Computed values

| compound | space group | system | method | remark | result | experiment |
|---|---|---|---|---|---|---|
| rhombohedral Bi2Se3 | R-3m | - | PET-OMat-S+D3(BJ) (machine-learned potential) | - | elastic stiffness c44 20.86 GPa; Poisson's ratio (Hill) 0.284 | - |
| MnFePtCo | P4mm, #99 | - | MACE-MPA-0 (machine-learned potential) | - | elastic stiffness c44 117.0 GPa; highest zone-center phonon frequency of the computed cell 253.0 cm⁻¹ | - |
| ZrSi5C5Sn | P3, #143 | - | PET-OMat-S (machine-learned potential) | - | elastic stiffness c44 66.93 GPa; Poisson's ratio (Hill) 0.321; aggregate compressional wave velocity V_P 7.326 km s⁻¹; isotropic aggregate V_S 3.759 km s⁻¹; elastic Debye temperature θ_D 537.6 K | - |
| Ru3Rh | P-6m2 | - | PET-MAD-S 1.6 (machine-learned potential) | - | elastic stiffness c44 117.8 GPa; Poisson's ratio (Hill) 0.278; aggregate compressional wave velocity V_P 6.030 km s⁻¹; isotropic aggregate V_S 3.343 km s⁻¹; elastic Debye temperature θ_D 464.9 K | - |
| MgCdZn2O4 | P3m1, #156 | - | MACE-MPA-0 (machine-learned potential) | - | elastic stiffness c44 25.13 GPa | - |
| L10 PdPt | - | - | EAM (force field) | - | elastic stiffness c44 84.68 GPa; Poisson's ratio (Hill) 0.390; aggregate compressional wave velocity V_P 4.566 km s⁻¹; isotropic aggregate V_S 1.941 km s⁻¹; elastic Debye temperature θ_D 266.4 K | - |
| Ta2VN3 | P-6, #174 | - | DFT-LDA | - | elastic stiffness c44 187.2 GPa | - |
| rock-salt CdTe | Fm-3m | - | r2SCAN meta-GGA | - | elastic stiffness c44 20.60 GPa; Poisson's ratio (Hill) 0.310; aggregate compressional wave velocity V_P 3.474 km s⁻¹; isotropic aggregate V_S 1.823 km s⁻¹; elastic Debye temperature θ_D 200.0 K | CdTe (cubic, F-43m): Debye temperature 160 K; CdTe (zincblende, F-43m): Poisson's ratio 0.41, longitudinal speed of sound 3.4 km/s (300 K), transverse speed of sound 1.7 km/s (300 K) |
| Pb2CGe | R3m, #160 | - | PET-MAD-S 1.6 (machine-learned potential) | - | elastic stiffness c44 22.27 GPa; Poisson's ratio (Hill) 0.313; aggregate compressional wave velocity V_P 3.209 km s⁻¹; isotropic aggregate V_S 1.674 km s⁻¹; elastic Debye temperature θ_D 190.0 K | - |
| YIr | Pm-3m, #221 | at the lattice parameters of LuIr | r2SCAN meta-GGA | - | elastic stiffness c44 74.93 GPa | - |
| GaAlSb2 | P3m1, #156 | - | PET-OMAD-S (machine-learned potential) | - | elastic stiffness c44 22.60 GPa | - |
| rock-salt ZrN | Fm-3m, #225 | - | BLYP | - | elastic stiffness c44 112.1 GPa; Poisson's ratio (Hill) 0.254; aggregate compressional wave velocity V_P 7.688 km s⁻¹; isotropic aggregate V_S 4.412 km s⁻¹; elastic Debye temperature θ_D 627.3 K | C44 138 GPa (295 K, neutron scattering), Poisson's ratio 0.22 (sound velocity), Debye temperature 515 K (calorimetric) |
| Cd3SSeTe | P3m1, #156 | - | Stillinger-Weber (force field) | - | elastic stiffness c44 26.46 GPa; Poisson's ratio (Hill) 0.268; aggregate compressional wave velocity V_P 3.946 km s⁻¹; isotropic aggregate V_S 2.222 km s⁻¹; elastic Debye temperature θ_D 240.6 K | - |
| InB2AsSb2 | I-4m2, #119 | - | PET-MAD-S 1.6 (machine-learned potential) | - | elastic stiffness c44 3.61 GPa | - |
| Pb2CrSe2Te | P3m1, #156 | - | MACE-MPA-0 (machine-learned potential) | doubtful: it relaxed to a cell whose proportions differ from the given one's by over 8% | elastic stiffness c44 32.14 GPa | - |
| IrCu2 | P-3m1, #164 | - | PET-OMAD-S (machine-learned potential) | - | elastic stiffness c44 68.58 GPa; Poisson's ratio (Hill) 0.318; aggregate compressional wave velocity V_P 4.828 km s⁻¹; isotropic aggregate V_S 2.496 km s⁻¹; elastic Debye temperature θ_D 358.3 K | - |
| InGaAlP3 | P3m1, #156 | - | PET-MAD-S 1.6 (machine-learned potential) | - | elastic stiffness c44 35.85 GPa; Poisson's ratio (Hill) 0.266; Vickers hardness H_V from an empirical formula 6.152 GPa; aggregate compressional wave velocity V_P 5.792 km s⁻¹; isotropic aggregate V_S 3.269 km s⁻¹; elastic Debye temperature θ_D 385.8 K | - |
| Pt4Bi7Sb | R3, #146 | - | PET-MAD-S 1.6 (machine-learned potential) | - | elastic stiffness c44 37.29 GPa | - |
| Ni3Pt | Pm-3m, #221 | at the lattice parameters of Ni3Fe | DFT (PBE) | - | elastic stiffness c44 177.3 GPa; largest atomic spin magnetic moment 0.658 μ_B | - |
| AlNb4VN6 | P3m1, #156 | - | MACE-MPA-0 (machine-learned potential) | - | elastic stiffness c44 144.3 GPa | - |
| GeC | F-43m, #216 | at the lattice parameters of SiC | DFT (PBEsol) | - | elastic stiffness c44 233.5 GPa; Poisson's ratio (Hill) 0.274; aggregate compressional wave velocity V_P 8.993 km s⁻¹; isotropic aggregate V_S 5.016 km s⁻¹; elastic Debye temperature θ_D 763.2 K | - |
| MoAl2 | I4/mmm, #139 | - | DFT (PBE) | - | elastic stiffness c44 79.75 GPa | - |
| Sr3ZrRuO7 | I4mm | - | SevenNet-0 (machine-learned potential) | - | elastic stiffness c44 49.99 GPa; Poisson's ratio (Hill) 0.296; aggregate compressional wave velocity V_P 6.159 km s⁻¹; isotropic aggregate V_S 3.313 km s⁻¹; elastic Debye temperature θ_D 450.2 K | - |
| TiRhAl2 | I4/mmm, #139 | - | SevenNet-0 (machine-learned potential) | doubtful | elastic stiffness c44 46.25 GPa; Poisson's ratio (Hill) 0.447; aggregate compressional wave velocity V_P 5.566 km s⁻¹; isotropic aggregate V_S 1.729 km s⁻¹; elastic Debye temperature θ_D 238.4 K | - |